Computed values

[r2SCAN meta-GGA] CaGa2Se4 (P-42m, tetragonal): mean atomic volume = 29.0 A^3/atom [experiment: CaGa2Se4 (Fddd): volume 25.00 Å³/atom (diffraction)]
[PET-OMAD-S (machine-learned potential)] Li3MoO3F3 (R3, rhombohedral), at 4.5 GPa: mean atomic volume = 9.6 A^3/atom